[r²SCAN+rVV10] Sr4Bi2O (I4/mmm): theoretical smallest direct gap = 1.392 eV
[PBE] Ge3SSeTe (Cm) (remark: doubtful): hole mass (harmonic mean over directions) = 0.270 m_e
[PBEsol] MnFeNi2 (I-4m2), uniaxial [100] strain of +1.5% (remark: not the ground state; doubtful: the cells may be in different spin or electronic states, so their differences needn't come from the stated change): lattice constant c = 7.320 Å, density = 8.457 g/cm³, mean distance to the nearest neighbour = 2.474 Å, shortest distance from Mn to its first shell of neighbours = 2.474 Å, longest distance from Mn to its first shell of neighbours = 2.542 Å, mean transverse strain = 3.763 %
[PBE] NiCu2Be (P4/mmm), at the lattice parameters of NiCu2Zn: mean distance to the nearest neighbour = 2.544 Å, mean distance from the Be site to its 12 nearest neighbours = 2.568 Å
[revPBE] Fe2RhAl (P4/mmm): net moment = 1.12 μB per atom
[r2SCAN] NbMoN2 (P-3m1): volume = 10.4 Å³ per atom
[PBE] SrPbZrHfO6 (Pm): mean distance from the Hf site to its 5 nearest neighbours = 2.069 Å
[PBE] ScGaY2N4 (P-42m): hole mass (harmonic mean over directions) = 1.421 m_e
[PBE] hexagonal molybdenum monophosphide, (0001)-plane biaxial strain: -1.5%: strain normal to the (0001) plane = 0.937 %
[MACE-MPA-0+D3(BJ) (machine-learned potential)] GaAs (gallium monoarsenide), at the lattice parameters of GaP: bulk modulus = 118 GPa [observed: unstrained GaAs (F-43m): bulk modulus 74.8 GPa]
[PBEsol] Pt2Mo-type VNi2, uniaxial [100] strain of +4.5%, laterally clamped: theoretical band gap = 0.00 eV
[LDA] Nb2Mo2SSe7 (P3m1), uniaxial [1-100] strain of +0.8%: density of states within about 0.4 eV of the Fermi level = 0.384 states/eV per atom